We ran PBEsol on trigonal AlGaNAs(11-20) in P3m1, no. 156 (slab thickness = 7.1 Å) (remark: doubtful: it includes the strain energy of another functional's geometry) and found that its surface energy γ is 0.14 J m⁻².
When monoclinic SbVS4 in P2/m, no. 10 is calculated with rVV10 (remark: doubtful), the DOS within ~0.2 eV of E_F is 0.399 states/eV per atom.
When the (001) surface of beta-Ag2Te in P21/c (15.5 Å film) is calculated with PBE (remark: doubtful), the DOS within ~0.2 eV of E_F is 0.046 states/eV per atom.
We ran PET-MAD-S 1.6+D3(BJ) (machine-learned potential) on a neutral vacant Se site (site 2 of 4) in monoclinic Mo3WS4Se4 in Cm, no. 8 (relative to the pure elements, supercell of 24 atoms) and found that its formation energy E_f is 3.29 eV.
When Mg3Cd3Zn6Se4S8 in Cm is calculated with PBEsol, the volume per atom is 22.5 A^3/atom.
We ran LDA on Ni6CuAg2In3 in P-6m2 (remark: doubtful: it includes the strain energy of another functional's geometry) and found that its formation energy is 0.08 eV atom⁻¹.
When neutral antisite Si on the Ge sublattice (site 1 of 2) in tetragonal SiGe5N8 in I-4, no. 82 (relative to the pure elements, supercell of 28 atoms) is calculated with PBEsol, the formation energy E_f is -2.27 eV.
When tetragonal PtS(101) in P4_2/mmc, no. 131 (slab thickness = 9.0 Å) is calculated with PBEsol, the ionization potential (IP) is 5.43 eV.
We ran r²SCAN on an As atom occupying a S lattice site in rhombohedral Ag3SBr in R3, no. 146 (1/7 substitution) and found that its calculated largest energy gap near the Fermi level is 0.756 eV and its calculated gap between the highest occupied and lowest unoccupied levels is 0.000 eV. In the lab, Ag3SBr (cubic anti-perovskite, Pm-3m) shows a band gap of 0.97 eV (film, photothermal deflection spectroscopy).
When monoclinic Ga2Al7P3As6 in Cm, no. 8 is calculated with PBE, the volume per atom is 22.7 A^3/atom.
We ran SevenNet-0 (machine-learned potential) on Ta2ZrPtSe8 in C2 (remark: doubtful: it includes the strain energy of another functional's geometry) and found that its formation energy is -0.79 eV atom⁻¹.
We ran PW91 on Mn substituting for Cd in wurtzite CdTe in P63mc (under +1.6% of biaxial strain in the (0001) plane, 5.56% Mn) and found that its net spin magnetic moment per cell is 5 Bohr magnetons and its highest spin magnetic moment among all atomic sites is 4.383 Bohr magnetons.
When orthorhombic Pd5PtSi3 in Amm2, no. 38 is calculated with PBE, the DOS within ~0.2 eV of E_F is 0.209 states/eV per atom, the shear modulus (VRH average) is 53.02 GPa, the polycrystalline Young's modulus (Hill) is 145.0 GPa, the ν_H is 0.368, the polycrystalline longitudinal elastic wave velocity v_l is 4.959 km/s and the transverse sound velocity v_t of the polycrystalline aggregate is 2.268 km/s.
We ran Stillinger-Weber (force field) on triclinic Zn12SeSTe10 in P1, no. 1 and found that its volume per atom is 27.1 A^3/atom.
When cubic LiNa3F4 in Pm-3m, no. 221 is calculated with PBEsol, the calculated density is 2.740 g/cm^3, the mean distance to the closest neighbouring atom is 2.258 Å, the average distance between Li and its 6 nearest neighbours is 2.258 Å and the average distance between Na and its 6 nearest neighbours is 2.258 Å.
We ran optB88-vdW on tetragonal Cd5Se4Te(100) in I-4m2, no. 119 (slab thickness = 4.5 Å) and found that its ionization potential (IP) is 5.58 eV.
When half-Heusler FeTaSb is calculated with MACE-MPA-0 (machine-learned potential), the volume per atom is 17.2 A^3/atom.
We ran PBE on Ni substituting for Cu in Cu in Fm-3m (1 in 27) and found that its DOS within ~0.4 eV of E_F is 0.308 states/eV per atom.
We ran LDA on trigonal Al3Ni2Ti(10-10) in P-3m1, no. 164 (slab thickness = 4.8 Å) and found that its DOS within ~0.2 eV of E_F is 0.898 states/eV per atom.
We ran r²SCAN on a neutral S interstitial in defect chalcopyrite ZnGa2S4 in I-4 (35-atom cell, from the pure elements) and found that its formation energy E_f is 2.11 eV.
When orthorhombic Sr4BaO5 in Immm, no. 71 is calculated with PBEsol, the unit cell dimension a is 3.668 Å, the unit cell dimension b is 5.215 Å, the c-axis lattice parameter is 18.45 Å, the calculated density is 5.343 g/cm^3, the mean distance to the closest neighbouring atom is 2.545 Å and the shortest interatomic distance is 2.520 Å.
We ran PBEsol on the (100) surface of Ba2CaB2O6 in C2/m (8.4 Å film) and found that its ionization potential (IP) is 4.21 eV.
We ran PBE on D022-Ga3Ti(100) in I4/mmm, no. 139 (slab thickness = 3.8 Å) and found that its mean distance to the closest neighbouring atom is 2.645 Å, its vertical distance between the film's topmost and bottommost nuclei is 2.142 Å and its shortest interatomic distance is 2.615 Å.
When a sheet of ZrSnS2Se2 in P2/m (2 layers) is calculated with LDA, the cleaving energy is 0.22 J m⁻².